Computed values

We ran HSE06 hybrid DFT on K2Pt(CN)4 (space group P21/c) and found that its electronic permittivity is 2.30, its lowest optical vibration at Γ is 21 cm⁻¹ and its highest vibration at Γ, with the longitudinal shift is 2266 cm⁻¹.
We ran PBEsol, for the best-conducting or the mean polarisation on SrCd4Al (space group Cmmm) (wavelength: 532, thickness: 10) and found that its energy of the lowest plasmon for the best-conducting or the mean polarisation is 8.48 eV.
We ran DD-r²SCANH with spin-orbit coupling on wolframite-type ScTaO4 (space group P2/c) and found that its excess of the least direct gap over the band gap by DD-r2SCANH is 0.00 eV.
We ran r2SCAN meta-GGA on AuCrS4 (space group P2/m) and found that its density is 5.35 g/cm³, its energy above competing phases is 55 meV/atom and its cohesive energy is 3.57 eV/atom.
We ran HSE06 hybrid DFT on Ag2HgSnTe4 (space group I-4) and found that its computed least direct gap is 0.50 eV.
We ran HSE06 hybrid DFT on B4N4H3F3 (space group R3) and found that its computed band gap is 6.15 eV.
When Sr4SiI4 (space group C2/m) is calculated with r²SCAN+rVV10, the volume is 40.1 Å³/atom.
We ran DFT (PBE) on AgZnPS4 (space group I-4) and found that its electron mass in the lightest direction is 0.32 mₑ, its electron mass in the heaviest direction is 0.47 mₑ, its density-of-states mass of the electrons is 0.34 mₑ, its electrons' distance to the next band at their edge is 0.99 eV, its electrons' least distance to the next band, among the states near their edge is 0.89 eV and its hole mass in the lightest direction is 0.79 mₑ.
When ordered Ba0.5Sr0.5TiO3 (space group R3m) is calculated with r2SCAN meta-GGA, the largest coupling of a longitudinal thickness vibration is 44.5 %, the largest longitudinal piezoelectric strain coefficient is 168.1 pC/N, the largest longitudinal piezoelectric stress coefficient is 9.00 C/m², the largest transverse coefficient e31,f of a clamped film is 14.24 C/m², the largest longitudinal piezoelectric voltage coefficient is 75.6 mV m/N and the largest harvesting figure e31,f²/ε is 93.0 GPa.
We ran anisotropic Eliashberg theory in r²SCAN on LiNb2Se4 (space group Pnnm) and found that its superconducting temperature by anisotropic Eliashberg theory in r2SCAN is 10.1 K.
When Ca2NiRhH6 (space group Fm-3m) is calculated with r2SCAN meta-GGA, the phonon-limited resistivity at 300 K along the best direction in r2SCAN is 3.18 μΩ cm, the ratio of the highest to the lowest resistivity by direction in r2SCAN is 1, the phonon-limited resistivity at 77 K by Ziman's formula in r2SCAN is 0.23 μΩ cm, the rise of the phonon-limited resistivity with temperature at 300 K is 0.716 % per K, the Drude lifetime of the electrons at 300 K in r2SCAN is 58.2 fs and the plasma energy in r2SCAN is 5.14 eV.
We ran r²SCAN+rVV10 on K2CuAuI4 (space group Fmm2) and found that its volume is 36.9 Å³/atom.
We ran r2SCAN meta-GGA on Li7Mg4N5 (space group R-3m) and found that its formation energy is -0.64 eV/atom.
We ran HSE06 hybrid DFT on Li4MoO5 (space group I4) and found that its computed least direct gap is 4.42 eV.
We ran DFT (PBEsol) on CuTiS2 (space group P63mc) and found that its logarithmic mean energy of the phonons that couple is 14.8 meV, its London penetration depth without defects is 71 nm, its coherence length without defects is 72 nm, its spread of the superconducting gap over the Fermi surface is 70 % and its product of λ and the phonons' mean square energy is 297 meV².
When defect chalcopyrite cadmium aluminum selenide is calculated with HSE06 hybrid DFT, the computed least direct gap is 3.09 eV. When it is measured, the band gap is 3.08 eV (13 K, optical energy gap).
We ran r²SCAN, of the electrons alone, at long wavelengths on Cs2NaAlP2 (space group Ibam) and found that its birefringence is 0.258.
When Hg3SnF6 (space group C2/m) is calculated with r²SCAN with independent particles and HSE06's gap, the electronic permittivity by independent particles is 4.15, the Abbe number is 6.4, the spread of the onset of absorption between polarisations is 0.11 eV, the limiting solar efficiency of a film 500 nm thick is 2.5 % and the absorption coefficient at 589 nm is 0.00 per μm.
When LiSr4B3N6 (space group Im-3m) is calculated with r²SCAN+rVV10, the formation energy is -1.32 eV/atom.
When InS (space group P42/m) is calculated with HSE06 hybrid DFT, the computed least direct gap is 2.03 eV and the density is 3.62 g/cm³. Measurements on InS (orthorhombic, Pnnm) find a smallest direct gap of 2.58 eV (single crystal, 10 K, optical absorption) and a density of 5.2 g/cm³ (298 K).
When PbGeBr2Cl2 (space group P21) is calculated with r²SCAN+rVV10, the static dielectric constant is 25.4.
We ran HSE06 hybrid DFT on K2PdTe (space group Cmcm) and found that its computed least direct gap is 1.50 eV.
We ran r²SCAN+rVV10 on CuI3 (space group Cm) and found that its volume is 33.7 Å³/atom.
When Cs2GeI4 (space group Fmm2) is calculated with r²SCAN+rVV10, the computed least direct gap is 1.10 eV.
We ran r2SCAN meta-GGA on Sr2HgMoO6 (space group C2/m) (remark: without LO-TO splitting) and found that its highest zone-center phonon frequency is 771 cm-1.
We ran r2SCAN meta-GGA on K2TeS2 (space group Imm2) and found that its computed band gap is 1.17 eV.
When LiPdAl2 (space group Fm-3m) is calculated with r2SCAN meta-GGA, the width of the clear window above the lowest plasmon is 0.00 eV, the width of the hyperbolic range of photon energy is 0.00 eV, the chroma C* is 27, the lightness L* is 57, the redness a* is 8 and the yellowness b* is -26.
We ran r²SCAN+rVV10 on RbBi3O4Cl2 (space group P4/mmm) and found that its volume is 19.6 Å³/atom.
When potassium strontium carbonate fluoride (space group P-6m2) is calculated with r2SCAN meta-GGA, the formation energy is -2.60 eV/atom.
We ran r2SCAN meta-GGA on BaTi2SnO6 (space group R3m) and found that its density is 5.78 g/cm³, its energy above competing phases is 78 meV/atom and its cohesive energy is 6.09 eV/atom.
When Na3BaCaN (space group P3m1) is calculated with r2SCAN meta-GGA, the volume is 33.3 Å³/atom.
We ran r²SCAN+rVV10 on LaCuP2 (space group P4/nmm) and found that its net magnetic moment is 0.00 μB/atom.